delta-Er2S3 in P21/m / vdW-DF3-opt2 / cell parameter a: 10.041 Å / lattice constant b: 3.944 Å / lattice constant c: 17.386 Å / unit cell parameter beta: 98.68 °
AgCd2GaS4 in Pmn21 / rVV10 / cell parameter a: 8.249 Å / lattice constant b: 7.002 Å / lattice constant c: 6.716 Å; vs measured: a = 8.139, b = 6.939, c = 6.601 Å (on the paper's own axes)
orthorhombic barium bromide / r2SCAN-L / cell parameter a: 8.287 Å / lattice constant b: 4.971 Å / lattice constant c: 9.954 Å; vs measured: a = 8.276, b = 4.956, c = 9.919 Å (quoted from Brackett et al., on the paper's own axes)
Heusler Co2TiSn in Fm-3m / DFT (LDA) / cell parameter a: 5.938 Å; vs measured: a = 6.066 Å (L2_1 Heusler, 300 K)
rock-salt TaC in Fm-3m / B3LYP / cell parameter a: 4.490 Å; vs measured: a = 4.46 Å (fcc)
Ba2HgS5 in Pnma / DFT (PBEsol) / cell parameter a: 12.059 Å / lattice constant b: 8.551 Å / lattice constant c: 8.285 Å; vs measured: a = 12.19, b = 8.677, c = 8.371 Å (293 K, diffraction, on the paper's own axes)
Mo3Sb7 in Im-3m / DFT (PBE) / cell parameter a: 9.662 Å; vs measured: a = 9.568 Å (polycrystal, diffraction)
hexagonal LaBr3 in P63/m / DFT (PBEsol) / cell parameter a: 7.929 Å / lattice constant c: 4.447 Å; vs measured: a = 7.971, c = 4.522 Å
YRh2 in Fd-3m / r2SCANh / cell parameter a: 7.476 Å; vs measured: a = 7.489 Å (C15 (MgCu2 type))
cadmium telluromolybdate in P-421m / hybrid DFT (HSE06) / cell parameter a: 5.279 Å / lattice constant c: 9.383 Å; vs measured: a = 5.286, c = 9.066 Å (293 K, diffraction)
CsCl-type TmZn / r2SCAN+rVV10 / cell parameter a: 3.471 Å; vs measured: a = 3.515 Å (CsCl type, X-ray powder diffraction)
CZGSe in I-4 / SCAN / cell parameter a: 5.586 Å / lattice constant c: 11.090 Å; vs measured: a = 5.61 Å (X-ray diffraction)